First-principles data

According to DFT (PBEsol), Cu2S2Se2TiZn (Ama2) has a density of states within about 0.4 eV of the Fermi energy of 0.453 states/eV per atom, a near-EF spin polarization of 18.96 %, a largest atomic spin magnetic moment of 0.243 μB and an energy relative to the Fmm2 ordering of 64.25 meV/atom.
According to HSE06 hybrid DFT, AlB2-type B2Pu (under uniaxial strain of +2% in the [0001] direction) (remark: not the ground state) has a magnetic moment per atom of 1.56 Bohr magnetons per atom.
According to MS0, wurtzite MgTe (under uniaxial strain of -1.5% in the [11-20] direction) has a cell volume per atom of 33.8 Å³/atom. In the lab, unstrained MgTe (P63mc) shows a volume of 33.00 Å³/atom (diffraction).
According to DFT (PBEsol), Hf2SnGeO8 (Cmmm) has an electron effective mass of 0.34 m₀.
According to SevenNet-0 (machine-learned potential), Co3IrNi2 (Amm2) has a Hill shear modulus of 64.94 GPa, an aggregate Young's modulus Y (VRH) of 176.1 GPa, an isotropic Poisson ratio (VRH) of 0.356, a polycrystalline longitudinal sound velocity of 4.982 km/s, a polycrystalline shear wave velocity of 2.359 km/s and an elastic-constant Debye temperature TD of 349.7 K.
According to HSE06 hybrid DFT, F4Gd3S2 (I4/mmm) (under uniaxial strain of -1.5% in the [001] direction) has a magnetic moment per atom of 2.34 Bohr magnetons per atom.
According to DFT (PBEsol), N2PbSiV4 (P2/m) has an E_f of -0.64 eV per atom.
At the DFT (PBEsol) level, CuGa4Ru3 (R-3m) shows a density of states within about 0.2 eV of the Fermi energy of 0.272 states/eV per atom.
At the SCAN+rVV10 level, AlCuGa4Te8 (P-42m) (remark: doubtful: it includes the strain energy of another functional's geometry) shows an E_f of -0.31 eV per atom.
According to DFT (PBEsol), PbLaFeSnO6 (Pc) (remark: not the ground state) has a magnetic moment per atom of 0.50 Bohr magnetons per atom.
At the DFT (PBEsol) level, AlAsHf2Ni2 (I-42d) (+2% strain along the [001] axis, no transverse cell relaxation) shows a computed bandgap energy of 0.43 eV.
At the DFT (PBEsol) level, CuAgAl2S3Te (Cm) shows an energy measured from that of the P1 ordering with an unlike-pair fraction of 67% of 12.92 meV/atom.
At the DFT (PBEsol) level, CuPtRh6 (C2/m) shows a computed bandgap energy of 0.00 eV.
According to DFT (PBEsol), Rh5Sn3 (Cmmm) (biaxially strained by -2.4% in the (001) plane) has a cell volume per atom of 15.4 Å³/atom.
At the DFT (PBEsol) level, Cd3NiPdPtZr3 (P-62m) shows an E_f of -0.48 eV per atom.
According to MACE-MPA-0+D3(BJ) (machine-learned potential), PtS6Se2Zr3 (P3m1) (biaxially strained by -3% in the (0001) plane) has an energy difference ΔE with respect to the unstrained lattice of 21.12 meV/atom and an average in-plane stress (tensile positive) of -5.376 GPa.